Computed values

compound & space group & theory & remark & volume per atom [Å^3/atom] & experiment \\
\hline
ScNiAl4 & P21/m, no. 11 & DFT (PBEsol) & doubtful: it relaxed to a cell whose proportions differ from the given one's by over 8% & 15.9 & - \\
NaLiTiCrSe4 & P2/m, no. 10 & DFT (PBEsol) & - & 19.4 & - \\
Sc6SiGe2Br6 & C2/m, no. 12 & r2SCAN+D3(BJ) & - & 24.5 & - \\
PdGeS2Te & C2/m & r2SCAN+rVV10 & - & 24.2 & - \\
BaRh2Zn2 & I4/mmm, no. 139 & PET-OMat-S (machine-learned potential) & - & 21.2 & - \\
Sc2TiRh3 & P4/mmm, no. 123 & DFT (PBEsol) & - & 15.6 & - \\
Pt16BiSb & C2/m, no. 12 & PET-OMat-S (machine-learned potential) & - & 16.4 & - \\
Zr4Au4Al3Ga & P-43m, no. 215 & r2SCAN+D3(BJ)-ATM & - & 20.5 & - \\
YNi4Sb2 & P42/mnm & PET-OMat-S (machine-learned potential) & - & 16.3 & - \\
Y3AuAl3Ge2 & P-62m, no. 189 & DFT (r2SCAN) & - & 20.3 & - \\
Co2Ni & I41/amd, no. 141 & PET-OMat-S (machine-learned potential) & - & 10.8 & - \\
ordered In0.6Ga0.4P & Imm2, no. 44 & PET-MAD-S 1.6 (machine-learned potential) & - & 23.4 & - \\
Ca4AgAu3Pb8 & I-42m, no. 121 & PET-OMat-S (machine-learned potential) & doubtful: it relaxed to a cell whose proportions differ from the given one's by over 8% & 27.3 & - \\
Sr2Sb & I4/mmm, no. 139 & PET-MAD-S 1.6 (machine-learned potential) & - & 37.2 & volume = 36.29 Å³/atom (diffraction) \\
V5Ir4Pt & P4/mmm, no. 123 & DFT (r2SCAN) & - & 13.7 & - \\
Ca2Sc3InO8 & Cm, no. 8 & PBE0-1/3 & - & 11.9 & - \\
alpha-WB & - & MACE-MPA-0 (machine-learned potential) & - & 10.5 & volume = 10.27 Å³/atom (diffraction) \\
Ta3W3Mo2 & Immm & PET-OMat-S (machine-learned potential) & - & 16.8 & - \\
Cu6Zn & R-3, no. 148 & r2SCAN+D3(BJ) & - & 11.4 & - \\
CaSc4Ga5 & P4/mmm, no. 123 & r2SCAN+D3(BJ)-ATM+SOC & - & 19.3 & - \\
NbSe2 & Cmcm & r2SCAN+D3(BJ) & - & 22.3 & NbSe2 (P-6m2): volume = 22.24 Å³/atom (diffraction) \\
BaTaO3 & Pm-3m, no. 221 & DFT (r2SCAN) & - & 13.7 & - \\
CdZrBi & P4/nmm, no. 129 & MACE-MPA-0 (machine-learned potential) & - & 25.4 & - \\
Sn3C5 & P-43m, no. 215 & revTPSS & - & 13.0 & - \\